{"formula": "Li7Mn5O12", "sg": "P2/m", "case": "under biaxial strain of -3% in the (100) plane", "xc": "GGA-PBEsol", "volume [Å³/atom]": 7.7}
{"formula": "α-Y2Si2O7", "case": "+1% axial strain in the [001] direction", "xc": "GGA-PBEsol", "remark": "without LO-TO splitting", "highest zone-center phonon frequency [cm-1]": 1013}
{"formula": "W6Si3C2N", "sg": "P2", "case": "under biaxial strain of +0.5% in the (001) plane", "xc": "GGA-PBEsol", "density of states within about 0.4 eV of the Fermi level [states/eV per atom]": 0.468, "energy relative to the unstrained cell [meV/atom]": 0.917, "mean in-plane stress, positive in tension [GPa]": 2.110}
{"formula": "Zr2MnCu", "sg": "Immm", "case": "under biaxial strain of -1.5% in the (001) plane", "xc": "optB88-vdW", "density of states within about 0.4 eV of the Fermi level [states/eV per atom]": 0.870}
{"formula": "AlCuF6", "sg": "R-3", "xc": "r²SCAN", "formation energy [eV/atom]": -2.73}
{"formula": "Y2Al3Si2", "sg": "C2/m", "case": "under biaxial strain of -1.2% in the (100) plane", "xc": "r²SCAN", "longest distance from Si to its first shell of neighbours [Å]": 2.990, "strain normal to the (100) plane [%]": 0.532}
{"formula": "ScCo2C", "sg": "P6222", "case": "at 5 GPa", "xc": "DFT-LDA", "calculated band gap [eV]": 0.00}
{"formula": "Y4Hf3", "sg": "I4/mmm", "xc": "HSEsol", "remark": "doubtful: it relaxed to a cell whose proportions differ from the given one's by over 8%", "calculated band gap [eV]": 0.00}
{"formula": "Sr2CoWO6", "sg": "Fm-3m", "xc": "GGA-PBEsol", "volume [Å³/atom]": 12.1, "experimental value": "Sr2CoWO6 (P21/c): volume = 12.39 Å³/atom (diffraction)"}
{"formula": "InMn2Rh3", "sg": "P4/mmm", "case": "-1.6% axial strain in the [001] direction", "xc": "LDA (VWN)", "calculated band gap [eV]": 0.00}
{"formula": "Mg3Sn3Se2Te4", "sg": "C2/m", "xc": "SOGGA11", "volume [Å³/atom]": 26.8}
{"formula": "Rb4MoS4", "sg": "P-43m", "case": "+3.6% [110]/[001] shear strain", "xc": "HSE06@PBE", "largest spin moment on one atom [μB]": 1.348}
{"formula": "Rh4CuAl3", "sg": "R-3m", "xc": "PET-MAD-S 1.6 (machine-learned potential)", "shear modulus (Hill average) [GPa]": 102.3, "Young's modulus (Hill average) [GPa]": 259.9, "elastic constant C11 [GPa]": 331.1, "elastic constant C12 [GPa]": 125.0, "elastic constant C13 [GPa]": 111.0, "elastic constant C33 [GPa]": 339.0}
{"formula": "B1 CdS", "case": "under biaxial strain of +3.6% in the (111) plane", "xc": "r²SCAN", "energy relative to the unstrained cell [meV/atom]": 20.40, "mean in-plane stress, positive in tension [GPa]": 4.511}
{"formula": "Fe2Co5Ni", "sg": "I4/mmm", "case": "-1% axial strain in the [001] direction", "xc": "HSE", "remark": "doubtful: the cells may be in different spin or electronic states, so their differences needn't come from the stated change", "density of states within about 0.2 eV of the Fermi level [states/eV per atom]": 0.431, "spin polarisation near the Fermi level [%]": -49.04, "largest spin moment on one atom [μB]": 3.202}
{"formula": "Lu2O", "sg": "P-3m1", "xc": "SevenNet-l3i5 (machine-learned potential)", "remark": "without LO-TO splitting", "highest zone-center phonon frequency [cm-1]": 365}
{"formula": "Ti3Pd4", "sg": "I4/mmm", "xc": "GAM", "volume [Å³/atom]": 16.1}
{"formula": "Rh7Ag", "sg": "Fm-3m", "case": "under biaxial strain of +1.2% in the (001) plane", "xc": "GGA-PBEsol", "density of states within about 0.2 eV of the Fermi level [states/eV per atom]": 1.590, "energy relative to the unstrained cell [meV/atom]": 4.520, "mean in-plane stress, positive in tension [GPa]": 4.157}
{"formula": "CaCd2S3", "sg": "C2/m", "case": "on the lattice of CaMg2S3", "xc": "HSE", "mean electron effective mass [m_e]": 0.42}
{"formula": "IrAgCu2Ga4", "sg": "P3m1", "case": "same cell size and shape as IrAgCu2Al4", "xc": "r²SCAN", "density of states within about 0.2 eV of the Fermi level [states/eV per atom]": 0.211}
{"formula": "CoRu2Sb", "sg": "Fm-3m", "case": "under biaxial strain of +3% in the (111) plane", "xc": "HSE", "net magnetic moment [μB/atom]": 0.57}
{"formula": "Hf2Ir2Co2InGa", "sg": "P-4m2", "case": "P-4m2 order with 33% unlike pairs", "xc": "GGA-PBEsol", "density of states within about 0.4 eV of the Fermi level [states/eV per atom]": 0.600, "energy relative to the P-4m2 order with 100% unlike pairs [meV/atom]": 66.28}
{"formula": "ordered Pd4Te0.5S0.5", "sg": "P-4", "case": "+1.5% [110]/[001] shear strain", "xc": "r2SCAN+SOC", "density of states within about 0.2 eV of the Fermi level [states/eV per atom]": 0.459}
{"formula": "Mg6RuS6O2", "sg": "I4/mmm", "xc": "GGA-PBEsol", "volume [Å³/atom]": 16.6}
{"formula": "TlNbF8", "sg": "Amm2", "xc": "SCAN+rVV10", "onset of strong absorption (10 per μm) [eV]": 4.583, "reflectance at 589 nm [%]": 8.132, "refractive index at 589 nm": 1.798, "extinction coefficient at 589 nm": 0.000, "refractive index at 193 nm": 1.975, "extinction coefficient at 193 nm": 0.815}
{"formula": "Li3Ag2Cu", "sg": "Amm2", "case": "under biaxial strain of -2% in the (001) plane", "xc": "r2SCAN+rVV10", "density of states within about 0.2 eV of the Fermi level [states/eV per atom]": 0.301, "energy relative to the unstrained cell [meV/atom]": 3.603, "mean in-plane stress, positive in tension [GPa]": -1.833}
{"formula": "AgBiSe2", "sg": "R3m", "xc": "GGA-PBEsol", "density [g/cm³]": 6.642, "mean distance to the nearest neighbour [Å]": 2.667, "lattice constant a [Å]": 4.738, "lattice constant c [Å]": 18.32, "mean distance from the Se site to its 4 nearest neighbours [Å]": 2.741, "experimental value": "AgBiSe2 (P-3m1): density = 7.95 g/cm³ (300 K, X-ray density)"}
{"formula": "α-Mg2C3", "case": "at 12 GPa", "xc": "HSE", "lattice constant a [Å]": 5.159, "lattice constant b [Å]": 6.172, "lattice constant c [Å]": 3.546, "density [g/cm³]": 2.490, "mean distance to the nearest neighbour [Å]": 1.634, "shortest distance from C to its first shell of neighbours [Å]": 1.308, "experimental value": "Mg2C3 (Pnnm): a = 5.279 Å (powder X-ray diffraction, on the paper's own axes); Mg2C3 (Pnnm) at ambient pressure: density = 2.21 g/cm³ (X-ray density)"}
{"formula": "ordered GaP0.25As0.25Sb0.5", "sg": "Amm2", "case": "at 1.5 GPa", "xc": "GGA-PBEsol", "median energy of the optical transitions [eV]": 3.286}
{"formula": "Ge7Si6C3", "sg": "R3m", "case": "at 6 GPa", "xc": "GGA-PBEsol", "density of states within about 0.4 eV of the Fermi level [states/eV per atom]": 0.152}
{"formula": "Na2CoNiO4", "sg": "C2/m", "xc": "GGA-PBEsol", "formation energy [eV/atom]": -1.30}
{"formula": "MoCr3Al2C2", "sg": "P3m1", "xc": "GGA-PBEsol", "density of states within about 0.2 eV of the Fermi level [states/eV per atom]": 0.752, "shear modulus (Hill average) [GPa]": 140.0, "Young's modulus (Hill average) [GPa]": 341.6, "elastic constant C11 [GPa]": 385.1, "elastic constant C12 [GPa]": 95.37, "elastic constant C13 [GPa]": 123.6}